{"compound": "ThSe", "space_group": "Pm-3m", "method": "phonons alone in r2SCAN, at 300 K", "electron MFP at 300 K from r²SCAN [nm]": 30.7}
{"compound": "inverse Heusler RuFe2Ge", "method": "r2SCAN", "net magnetic moment μ [Bohr magnetons per atom]": 1.35}
{"compound": "Sn2Pt3Li", "space_group": "P6/mmm, No. 191", "method": "phonons alone in r2SCAN, at 300 K", "electron MFP at 300 K from r²SCAN [nm]": 17.8}
{"compound": "NiZrSi3", "space_group": "Cmmm, No. 65", "method": "r2SCAN", "density [g/cm3]": 5.20, "energy relative to competing phases [meV per atom]": -1, "cohesive energy per atom [eV/atom]": 5.50, "N(E_F) [per eV per atom]": 0.20}
{"compound": "L12 Co3Ti", "space_group": "Pm-3m, No. 221", "method": "r2SCAN", "spin polarisation P of the electric current [%]": -53, "smallest principal value of the plasma frequency tensor [eV]": 4.67, "ħω_p (largest principal component) [eV]": 4.67, "resistivity–MFP product [10⁻¹⁶ Ω m²]": 9.0, "minimum ρλ over the transport axes [10⁻¹⁶ Ω m²]": 9.0, "resistivity × electron MFP, worst axis [10⁻¹⁶ Ω m²]": 9.0}
{"compound": "Al3Pd2Ca", "space_group": "P6/mmm, No. 191", "method": "PBE", "net magnetic moment μ [Bohr magnetons per atom]": 0.00}
{"compound": "MgPdCd", "space_group": "P4/nmm", "method": "PBEsol", "formation energy from the elements [eV/atom]": -0.34}
{"compound": "Be2CuFe", "space_group": "P4/mmm, No. 123", "method": "r2SCAN", "atomic volume [Å3/atom]": 9.6}
{"compound": "GaCuSi2As4", "space_group": "I-4, No. 82", "method": "r2SCAN+rVV10", "remark": "without LO-TO splitting", "top zone-centre optical mode [1/cm]": 401}
{"compound": "SnAgPr", "space_group": "P6_3mc, No. 186", "method": "r2SCAN, Reuss's bound at 300 K", "B_R (300 K, r2SCAN) [GPa]": 65.7}
{"compound": "InKCl4", "space_group": "I4_1/a, No. 88", "method": "an optimally tuned hybrid with spin-orbit coupling", "theoretical band gap [eV]": 7.18}
{"compound": "SnZrN2", "space_group": "R3m, No. 160", "method": "r2SCAN", "electron band mass [m_e]": 0.47}
{"compound": "Pt2TmB", "space_group": "P6_222, No. 180", "method": "r2SCAN, quasi-harmonic to first order", "average linear CTE at 300 K (r2SCAN) [ppm/K]": 7.4, "average linear thermal expansion coefficient from 300 to 1000 K calculated with r2SCAN [ppm/K]": 8.1, "r2SCAN Grüneisen parameter γ at 300 K": 1.72, "r2SCAN thermal pressure coefficient at 300 K [MPa/K]": 3.94}
{"compound": "Li2Cs3GeAs3", "space_group": "P-62m, No. 189", "method": "a learned potential, harmonic, on a structure that the potential relaxed and DFT didn't", "lowest Γ-point optical phonon frequency from a machine-learned potential (negative if imaginary) [1/cm]": 58, "MLIP highest zone-center phonon frequency without the non-analytical correction [1/cm]": 357, "lowest phonon frequency at cell-doubling wavevectors from a machine-learning potential (negative if imaginary) [1/cm]": 38, "frequency of the most unstable phonon mode with a machine-learned interatomic potential (negative, or 0 if all modes are stable) [1/cm]": 0, "upper limit of the phonon spectrum predicted by an ML potential [1/cm]": 378, "first moment of the normalised phonon DOS from a machine-learned potential [1/cm]": 152}
{"compound": "kotoite-type cadmium orthoborate", "method": "r2SCAN", "maximum eigenvalue of the hole effective-mass tensor [m_e]": 3.65, "VB1–VB2 splitting at the VBM [eV]": 0.80, "smallest vertical gap to the next band up among states near the conduction band edge [eV]": 1.85, "minimum splitting between the top two valence bands near the VBM [eV]": 0.52, "energy of the lowest opposite-spin conduction state above the conduction band minimum [eV]": 0.00, "abs(E_v↑ − E_v↓) [eV]": 0.00}
{"compound": "KCd(NO2)3", "space_group": "R3", "method": "r2SCAN", "density [g/cm3]": 3.20, "energy relative to competing phases [meV per atom]": 112, "cohesive energy per atom [eV/atom]": 3.73}
{"compound": "Ta2O7Te", "space_group": "C2, No. 5", "method": "HSE06", "theoretical band gap [eV]": 4.13}
{"compound": "TiInO3", "space_group": "P-31m, No. 162", "method": "r2SCAN", "atomic volume [Å3/atom]": 15.6}
{"compound": "KP2N3F2", "space_group": "P31m, No. 157", "method": "HSE06", "theoretical smallest direct gap [eV]": 7.07}
{"compound": "AlRbH2F2", "space_group": "P4/mmm, No. 123", "method": "r2SCAN+rVV10", "net magnetic moment μ [Bohr magnetons per atom]": 0.00}
{"compound": "BaNa4Te2", "space_group": "R-3m, No. 166", "method": "r2SCAN+rVV10", "atomic volume [Å3/atom]": 37.9}
{"compound": "Y3GeC", "space_group": "Pm-3m, No. 221", "method": "r2SCAN+rVV10", "solar-weighted absorptance of a planar surface [%]": 55, "plasmonic figure of merit −ε′/ε″ at 633 nm": 0.00, "633 nm reflectivity [%]": 44, "visible light transmission (VLT) at 10 nm film thickness [%]": 32, "ΔR between polarizations at 633 nm [points]": 0, "avg. imaginary dielectric constant from band-to-band transitions (800–2500 nm)": 12.0}
{"compound": "Y3In", "space_group": "Pm-3m", "method": "r2SCAN", "solar-weighted absorptance of a planar surface [%]": 43, "plasmonic figure of merit −ε′/ε″ at 532 nm": 0.36, "532 nm reflectivity [%]": 50, "visible light transmission (VLT) at 10 nm film thickness [%]": 38, "ΔR between polarizations at 532 nm [points]": 0}
{"compound": "CuCaSbAs", "space_group": "P4/nmm, No. 129", "method": "PBEsol", "formation energy from the elements [eV/atom]": -0.56}
{"compound": "3R-molybdenum disulfide", "method": "r2SCAN, of the electrons alone, at long wavelengths", "birefringence δ": 1.418, "refractive index n": 3.443, "experiment": "refractive index 4.6 (3-layer polytype, at 760 nm, in the basal plane, s-SNOM imaging of waveguide modes); MoS2 (layered, uniaxial, P63/mmc): size of the birefringence 1.34 (at 1550 nm, optically negative, spectroscopic ellipsometry)"}
{"compound": "V3B4", "space_group": "Immm, No. 71", "method": "r2SCAN", "net magnetic moment μ [Bohr magnetons per atom]": 0.00}
{"compound": "AgTh2", "space_group": "I4/mcm, No. 140", "method": "r2SCAN", "atomic volume [Å3/atom]": 28.0, "experiment": "volume 28.06 Å³/atom (diffraction)"}
{"compound": "Mo3NiB3", "space_group": "Cmcm", "method": "r2SCAN", "formation energy from the elements [eV/atom]": -0.51}
{"compound": "PtRb2P2", "space_group": "Cmcm, No. 63", "system": "temperature: 300", "method": "r2SCAN", "r2SCAN-BTE phonon thermal conductivity at 300 K, maximised over all directions [W m-1 K-1]": 0.91, "lattice thermal conductivity along the least conductive direction at 300 K (BTE, r2SCAN) [W m-1 K-1]": 0.49, "highest-to-lowest directional ratio of lattice thermal conductivity κ_l at 300 K obtained by solving the BTE with r2SCAN force constants": 1.86, "isotope-pure κ_ph at T = 300 K, averaged over directions (BTE, r2SCAN) [W m-1 K-1]": 0.66, "r2SCAN BTE mode-averaged phonon linewidth normalized by frequency at 300 K [%]": 5.6, "relative coherence contribution to the lattice thermal conductivity at 300 K (BTE, r2SCAN) [%]": 15}
{"compound": "BaSrTi2O6 (BST50)", "space_group": "P6_3/mmc, No. 194", "method": "r2SCAN", "density [g/cm3]": 5.27, "cohesive energy per atom [eV/atom]": 6.38}
{"compound": "Tl3CO3F", "space_group": "R3m, No. 160", "method": "r2SCAN, static, by perturbation theory", "static powder d_eff [pm/V]": 16.67, "max. static d_eff (all polarizations parallel) [pm/V]": 24.57}
{"compound": "Mo4Zn3Li2N8", "space_group": "R-3m, No. 166", "system": "temperature: 300", "method": "r2SCAN", "r2SCAN-BTE phonon thermal conductivity at 300 K, maximised over all directions [W m-1 K-1]": 18.14, "isotope-pure κ_ph at T = 300 K, averaged over directions (BTE, r2SCAN) [W m-1 K-1]": 14.20, "r2SCAN BTE 4ph share of heat-carrying phonon scattering at T = 300 K [%]": 14, "thermal-conductivity-weighted median phonon mean free path at 300 K from r2SCAN BTE calculations [nm]": 13.9, "a-axis lattice thermal conductivity at 300 K (r2SCAN, phonon BTE) [W m-1 K-1]": 18.14, "κ_L along b at 300 K (r2SCAN, phonon BTE) [W m-1 K-1]": 18.14}